With r²SCANh, we obtain for Ba2TeO5 [C2/c] a net spin moment of 0.00 μB/atom.

With DFT-r2SCAN, we obtain for the LaSbS3(010) surface [Pna21] an IP of 5.91 eV.

Calculations on VFe6Ge [P4/mmm] with DFT-r2SCAN yield a volume of 12.0 A^3/atom.

Calculations on eta-Ta2N3 [Pnma] with DFT-PBEsol yield a volume of 9.8 A^3/atom.

Calculations on the MgPdZn(010) surface [Cmcm] with DFT-r2SCAN yield a surface energy γ of 1.10 J/m^2.

Calculations on BaLa2MgO5 [I4/mcm] with DFT-r2SCAN yield a separation between the STH level and the top of the valence band of 1.58 eV, a self-trapping energy E_ST of a hole of 0.55 eV and a STH level depth on oxygen of 1.58 eV.

Calculations on Ge3TeS2 [P3m1] with DFT-HSE06 yield a calculated band gap of 0.80 eV.

Calculations on an Al-for-Si substitution in AgCuCdSiTe4 [I-4] with a hydrogen-like model (on r²SCAN+rVV10's band mass) (remark: a hydrogen-like estimate) yield an acceptor ionisation energy (E_A − E_V) of 0.04 eV and a deepest defect transition level, from the nearer of the VBM and CBM of 0.04 eV.

Calculations on CaHfSb2 [R-3m] with r²SCAN+rVV10 yield a density of 6.95 g/cm3, a ΔE vs. competing phases of -40 meV atom⁻¹, an atomization energy per atom of 4.53 eV/atom and a N(E_F) of 0.18 per eV per atom.

Calculations on the Cu2CdO4(211) surface [I41/a] with DFT-r2SCAN yield a surface energy γ of 1.31 J/m^2.

With r²SCAN+rVV10, we obtain for KBaPSe4 [Pnma] a bulk modulus B of 20 GPa.

Calculations on TiAl3-type VPd3 with DFT-r2SCAN yield a ΔE_f of -0.27 eV/atom.

With DFT-r2SCAN, we obtain for BaRhBi [C2/m] a density of 8.20 g/cm3, a ΔE vs. competing phases of 41 meV atom⁻¹, an atomization energy per atom of 3.95 eV/atom and a N(E_F) of 0.38 per eV per atom.

With DFT-r2SCAN, we obtain for the YPt3Al2(101) surface [Imma] a r²SCAN adsorption energy E_ads of molecularly adsorbed H2S of -0.79 eV.

Calculations on Hf6Fe5Ir [Cmmm] with DFT-r2SCAN yield a bulk modulus B of 168 GPa.

Calculations on ordered Mg0.8Hg0.2S [I-4] with DD-RSH-CAM with spin-orbit coupling yield a calculated band gap of 4.27 eV.

Calculations on D019 Ti3Al (nonmagnetic calculation) with DFT-r2SCAN yield a volume of 16.6 A^3/atom. As measured, Ti3Al (P63/mmc) has a volume of 16.72 Å³/atom (300 K, diffraction).

Calculations on the Zr2Al3C4(0001) surface [P63/mmc] with the study of adsorption in HSE06 (starting from r²SCAN's structures) yield a HSE06 adsorption energy of Cl of -2.38 eV, a HSE06 adsorption energy of NH3 of -1.19 eV and a HSE06 adsorption energy of Cl relative to that of NH3 of -1.19 eV.

With DFT-r2SCAN, we obtain for Mo2C [P-31m] a bulk modulus B of 311 GPa. In experiments on Mo2C (phase not stated), the bulk modulus is 307 GPa.

Calculations on LiSc3Ru2 [P4/mmm] with DFT-r2SCAN yield a volume of 18.8 A^3/atom.

With DFT-r2SCAN, we obtain for PtTi3N2 [P63/mmc] a ΔE_f of -1.59 eV/atom.

With r²SCAN+rVV10, we obtain for the Na3NbO4(241) surface [C2/m] a surface energy γ of 1.00 J/m^2.

Calculations on the Ba8As5Cl(100) surface [I-4] with r²SCAN+rVV10 (remark: perhaps lowered by a distortion) yield a surface energy γ of 0.78 J/m^2.

With G0W0 from r²SCAN (with r²SCAN's spin-orbit coupling added), we obtain for La3BiO7 [Cmcm] a calculated min. direct gap (G0W0, incl. SOC) of 3.54 eV and a calculated E_g,dir − E_g (G0W0+SOC) of 0.28 eV.

With DFT-r2SCAN, we obtain for HfZrIr [Fmmm] a net spin moment of 0.00 μB/atom.

Calculations on MnFe2Ge3 [Cmmm] with DFT-r2SCAN yield a largest local moment of 2.52 Bohr magnetons, a magnetization of 0.00 T, an abs((N_↑ − N_↓)/(N_↑ + N_↓)) at E_F of 0.00 % and an energy gain of the FM state over the most stable alternative spin configuration of -8 meV per magnetic atom.

With DFT-HSE06, we obtain for Y3BiS6 [P21/m] a calculated band gap of 2.71 eV.

Calculations on the Nb4NiSi(112) surface [P4/mcc] (nonmagnetic calculation) with DFT-r2SCAN yield an E_vac − E_F of 4.09 eV.

Calculations on ordered MgTe0.25Se0.75 [Pmn21] with DFT-r2SCAN yield a bulk modulus B of 46 GPa.

With DFT-HSE06, we obtain for C4O2N10 [P21/c] a calculated smallest valence-to-conduction band separation at the same k-point of 3.68 eV.

Calculations on Cu2GaTe3 [Cc] with RPBE (remark: relaxed again to a volume 9% larger than its try's) yield an adsorption energy of atomic hydrogen at the GGA-RPBE level of 0.40 eV.

With DD-RSH-CAM, we obtain for Pb2O3 [P21/c] a calculated fundamental gap at the DD-RSH-CAM level of 2.52 eV.